Computed values

formula, case, functional, remark, top zone-centre optical mode [cm^-1], lab value
scheelite zirconium germanate, biaxially strained by +1.5% in the (001) plane, GGA-PBEsol, without LO-TO splitting, 742, "unstrained ZrGeO4 (I41/a): highest zone-centre phonon 802 cm⁻¹ (powder, Raman spectroscopy)"